Simulation summary

Crystal & Symmetry & Case & Functional & Remark & Result & experimental value \\
\hline
Fe2B7 & Pbam & (010) surface & r2SCAN meta-GGA & - & adsorption energy E$_{ads}$ of O at the r2SCAN level -1.541 eV & - \\
Zn5In2S8 & I-4m2 & - & r2SCAN meta-GGA & - & shear modulus of elasticity 29 GPa; Young's modulus 74 GPa & - \\
rhombohedral Ca$_{4}$PtO$_{6}$ & R$\bar{3}$c & - & r2SCAN, harmonic & - & lowest Γ-point optical phonon frequency (r2SCAN, negative if imaginary) 113 cm^-1; r2SCAN maximum zone-center phonon frequency without the nonanalytic correction 628 cm^-1; softest cell-doubling zone-boundary phonon in r2SCAN (imaginary frequencies given as negative) 68 cm^-1; frequency of the most unstable phonon mode from r2SCAN (negative, or 0 if all modes are stable) 0 cm^-1; maximum phonon frequency (r2SCAN) 647 cm^-1; centre of gravity of the r²SCAN vibrational density of states 316 cm^-1 & - \\
orthorhombic UMn$_{6}$Ge$_{6}$ & Immm & - & r2SCAN meta-GGA & the magnetic order is undecided & largest atomic magnetic moment 2.60 Bohr magnetons; μ$_{0M}$ 0.71 T; modulus of the electron spin polarization P(E$_{F}$) 15 %; energy of the lowest non-ferromagnetic order relative to the ferromagnetic state -25 meV per magnetic atom & - \\
tetragonal B$_{16}$SbAs$_{8}$P$_{7}$(114) & I$\bar{4}$ & - & r2SCAN meta-GGA & - & surface energy 1.70 J m⁻² & - \\
tetragonal LaVO$_{4}$ & I4$_{1}$/a & - & HSE06 hybrid DFT & - & formation energy per atom -3.12 eV per atom & - \\
Mn4Co11Ge5 & I4/m & - & r2SCAN meta-GGA & - & density 8.83 g/cc; formation energy ΔE$_{cp}$ relative to the most competing phases -8 meV per atom; cohesive energy E$_{c}$ 4.44 eV per atom; D(E$_{F}$) 0.21 per eV per atom & - \\
monoclinic Sc$_{4}$SnO & C2/c & - & r2SCAN meta-GGA & - & volume per atom 19.4 Å³/atom & - \\
tetragonal CuCd$_{2}$GaS$_{4}$ & I$\bar{4}$2m & - & r2SCAN meta-GGA & - & compression modulus 70 GPa & - \\
tetragonal Cr$_{3}$B$_{2}$ & P4/mbm & - & DFT (PBEsol) & - & formation energy per atom -0.48 eV per atom & - \\
La4SbTe3 & I4/mmm & - & r2SCAN+rVV10 & - & compression modulus 60 GPa & - \\
monoclinic K$_{3}$Au$_{3}$Ga & C2/m & - & r2SCAN meta-GGA & - & net magnetization 0.00 μ_B/atom & - \\
tetragonal V$_{2}$W$_{4}$Mo$_{3}$ & I4/mmm & - & r2SCAN meta-GGA & - & shear modulus of elasticity 108 GPa; Young's modulus 286 GPa & - \\
tetragonal NaTaO3 & P4/mbm & (101) surface & r2SCAN meta-GGA & - & surface energy 1.16 J m⁻² & - \\
tetragonal LaAu$_{4}$In$_{2}$(112) & I4/mmm & - & r2SCAN meta-GGA & - & surface energy 0.69 J m⁻² & - \\
trigonal Ba$_{8}$Pt$_{8}$WTe$_{7}$O$_{48}$ & P312 & - & r2SCANh & - & net magnetization 0.00 μ_B/atom & - \\
rhombohedral Sr$_{4}$PtO$_{6}$ & R$\bar{3}$c & - & r2SCAN meta-GGA & - & volume per atom 14.9 Å³/atom & volume = 14.81 Å³/atom (diffraction) \\
tetragonal MgHg$_{2}$ZnTe$_{4}$ & I$\bar{4}$ & - & r2SCAN+rVV10 & - & net magnetization 0.00 μ_B/atom & - \\
zincblende GeSi & - & C interstitial & r2SCAN meta-GGA & - & binding energy (BE) of one additional C atom -3.86 eV; partial atomic volume of a single added C atom 10.3 Å3; ΔM$_{tot}$ of the cell on adding one C atom 0.00 Bohr magnetons & - \\
tetragonal Hf$_{3}$Te$_{2}$ & I4/mmm & - & r2SCAN+D4 & - & layer exfoliation energy 20.4 meV/Å²; exfoliation energy excluding the vdW contribution 8.14 meV/Å² & - \\
Cd2Sb2O7 & Fd-3m & - & r2SCAN+rVV10 & - & volume per atom 12.3 Å³/atom & - \\
RbLi2PTe4 & #121 & - & r2SCAN+rVV10 & - & volume per atom 32.0 Å³/atom & - \\
CdZn2Te3 & Cc & - & r2SCAN meta-GGA & - & formation energy per atom -0.56 eV per atom & - \\
monoclinic Hf$_{3}$ZrN$_{2}$ & C2/m & He interstitial & r2SCAN meta-GGA & - & binding energy (BE) of one additional He atom -2.40 eV; partial atomic volume of a single added He atom 3.2 Å3; ΔM$_{tot}$ of the cell on adding one He atom 0.00 Bohr magnetons & - \\
Zr2O & P312 & - & r2SCAN+rVV10, with faces that a learned potential relaxed and DFT didn't & - & E$_{f}$ (5 nm NP, from slabs relaxed by MLIP, not DFT) -1.753 eV per atom & - \\
orthorhombic La$_{3}$BiSe$_{6}$ & Pnnm & - & r2SCAN+rVV10 & - & density 6.52 g/cc; formation energy ΔE$_{cp}$ relative to the most competing phases 7 meV per atom; cohesive energy E$_{c}$ 5.01 eV per atom & - \\
Cu2MgSiS4 & Pmn21 & neutral Cu vacancy, Cu-rich & r2SCAN meta-GGA & - & E$_{form}$ 0.64 eV & - \\
trigonal Ca$_{7}$HgSi$_{8}$Te$_{8}$O$_{48}$ & P312 & - & r2SCANh & - & density 4.91 g/cc; formation energy ΔE$_{cp}$ relative to the most competing phases 13 meV per atom & - \\
triclinic Li$_{6}$Mn$_{2}$O$_{7}$ & P$\bar{1}$ & - & r2SCAN meta-GGA & - & compression modulus 114 GPa & - \\
orthorhombic K$_{2}$SrCdSb$_{2}$ & Pmc2$_{1}$ & - & derived from HSE06, and from the study of doping limits (r2SCAN, against HSE06's band edges) & - & energy difference between the n-type and p-type doping limits 1.21 eV & - \\
monoclinic Ag$_{2}$HgGeTe$_{2}$S$_{2}$ & C2 & - & HSE06 hybrid DFT & - & computed minimum direct energy gap 0.86 eV & - \\
hexagonal SrNi$_{3}$Ge$_{2}$(0001) & P6$_{3}$/mmc & - & RPBE & - & H adsorption energy (RPBE) -0.69 eV & - \\